Calculated properties

double perovskite Ba2FeMoO6 (space group Fm-3m, #225) by PBE (remark: without LO-TO splitting) -> top zone-centre optical mode 672 cm⁻¹
In3GaAl2N6 (space group Cm), +2.4% biaxial strain in the (001) plane, other dimensions held by PBEsol -> me* 0.11 m₀
tetragonal TiVO4 (space group I-4m2, #119), +1.2% uniaxial strain along [001] by PBE -> average DOS within approximately ±0.2 eV of the Fermi level 0.554 states/eV per atom, spin polarisation near the Fermi level 96.16 %, highest spin magnetic moment among all atomic sites 0.791 Bohr magnetons, energy difference ΔE with respect to the unstrained lattice 0.522 meV atom⁻¹, uniaxial stress (tension positive) 1.080 GPa
hexagonal ScH2Cl (space group P6/mmm, #191) by PET-OMAD-S (machine-learned potential) -> C44 5.74 GPa, Poisson's ratio (Voigt–Reuss–Hill average) 0.321
NiIn2S4 (space group Fd-3m) by AM05 -> net magnetic moment μ 0.20 μ_B/atom
cubic perovskite BaTiO3, +2% biaxial strain in the (001) plane by PBE -> density 5.752 g/cm^3, mean nearest-neighbor separation 2.191 Å, minimum first-shell distance around Ba 2.861 Å, longest Ba bond length in the first coordination shell 2.909 Å, strain perpendicular to the (001) plane -1.372 %; vs experiment: unstrained BaTiO3 (cubic, Pm-3m): density = 6.02 g/cm³
SbTaBr8 (space group P2/m) by PBE+D3(BJ) -> me* 0.51 m₀
Nb2MoReS8 (space group Pmm2), +0.8% uniaxial strain along [100] by PBE+D3(BJ) -> lattice parameter along the a axis 3.230 Å, cell length b 11.92 Å, c-axis length 5.544 Å, density 5.637 g/cm^3, mean nearest-neighbor separation 2.408 Å, minimum first-shell distance around Nb 2.439 Å
orthorhombic Ag4Cu3Al (space group Pmm2, #25) by r2SCAN -> average DOS within approximately ±0.2 eV of the Fermi level 0.271 states/eV per atom
orthorhombic Cd6SeSTe4 (space group C222, #21) by PBE+D3(BJ) -> average volume per atom 32.0 Å3/atom
Ge2SSe, 2D sheet by r2SCAN (remark: doubtful) -> me* 0.17 m₀
Na2LuAgI6 (space group Fm-3m) by PBE0@PBE -> calculated direct band gap 3.794 eV
trigonal GaAl2P2N (space group P3m1, #156) by PBE (remark: without LO-TO splitting) -> top zone-centre optical mode 646 cm⁻¹
monoclinic HfO2, +3% uniaxial strain along [010] by vdW-DF-cx -> me* 1.14 m₀
monoclinic Mg7ZnO8 (space group P2/m, #10) by PBE -> lattice parameter along the a axis 5.214 Å, cell length b 3.013 Å, c-axis length 9.986 Å, density 3.907 g/cm^3, mean nearest-neighbor separation 2.120 Å, conventional-cell β 100.0 deg
Ag2PdSn (space group Pm) by PBE -> average DOS within approximately ±0.2 eV of the Fermi level 0.387 states/eV per atom
beta′-AgZn (space group Pm-3m) by PBE -> lattice parameter along the a axis 3.184 Å, density 8.914 g/cm^3, mean nearest-neighbor separation 2.757 Å, smallest separation between any silver atom and another atom 2.757 Å; vs experiment: a = 3.156 Å (CsCl type)
Al2O3 (space group R3m), +1.5% uniaxial strain along [11-20] by PBE -> average volume per atom 9.4 Å3/atom; vs experiment: unstrained Al2O3 (R-3c): volume = 8.47 Å³/atom (diffraction)
orthorhombic Ru3NiRh2Al6 (space group Cmmm, #65) by TPSS -> average DOS within approximately ±0.4 eV of the Fermi level 0.408 states/eV per atom
hexagonal NbSTe (space group P-6m2, #187), +2.4% shear strain between [1-100] and [0001] by r²SCAN+D3(BJ) -> mean nearest-neighbor separation 2.637 Å, minimum first-shell distance around Nb 2.500 Å, longest Nb bond length in the first coordination shell 2.777 Å
GaAlAs2 (space group Pm) by HSE06@PBE -> calculated Eg 1.77 eV
CuPt-ordered In2PAs by GFN1-xTB (tight binding) (remark: without LO-TO splitting) -> top zone-centre optical mode 327 cm⁻¹
cubic K2MgZrO4 (space group F-43m, #216) by HSE06@PBE -> calculated Eg 3.42 eV
orthorhombic Pt3Zn3Sb2 (space group Pmm2, #25), at 2 GPa by optB88-vdW (remark: doubtful: it relaxed to a cell whose proportions differ from the given one's by over 8%) -> average volume per atom 18.4 Å3/atom
WTi4C5 (space group R-3m), +1.2% uniaxial strain along [0001] by PBE -> average DOS within approximately ±0.2 eV of the Fermi level 0.234 states/eV per atom, energy difference ΔE with respect to the unstrained lattice 1.974 meV atom⁻¹, uniaxial stress (tension positive) 5.327 GPa
monoclinic SnZnS2 (space group Pm, #6), -4.5% biaxial strain in the (010) plane by LDA -> energy difference ΔE with respect to the unstrained lattice 18.47 meV atom⁻¹, mean in-plane stress (negative in compression) -3.021 GPa
monoclinic WTi2SnS8 (space group C2/m, #12), +1% uniaxial strain along [001] by vdW-DF-cx -> average DOS within approximately ±0.4 eV of the Fermi level 0.387 states/eV per atom
orthorhombic TaW2ReSe8 (space group Pmm2, #25) by LDA (remark: doubtful) -> highest spin magnetic moment among all atomic sites 0.002 Bohr magnetons
hexagonal Ge3Si3N8 (space group P-6, #174), +1.5% uniaxial strain along [1-100] by HSE06 -> calculated direct band gap 4.577 eV
tetragonal HoAgSe2 (space group I4_1/amd, #141) by RPBE+D3+U -> net magnetic moment μ 0.90 μ_B/atom
Na2PdC2 (space group P-3m1), +2% biaxial strain in the (0001) plane by PBEsol (remark: without LO-TO splitting) -> top zone-centre optical mode 1842 cm⁻¹; vs experiment: unstrained Na2PdC2 (P-3m1): highest zone-centre phonon = 1862 cm⁻¹ (powder, Raman)
orthorhombic W3Ge2Si4 (space group Fmm2, #42) by MACE-MPA-0 (machine-learned potential) -> ΔHf -0.21 eV per atom